Simulation summary

* alpha-silver gallium oxide, Hf_{Ga}, 1 in 7: HSE theoretical largest spacing between adjacent energy levels near the Fermi level 1.819 eV, theoretical E_LUMO − E_HOMO 0.000 eV; vs experiment: undoped AgGaO2 (3-layer polytype, R-3m): band gap = 2.5 eV (powder, diffuse reflectance)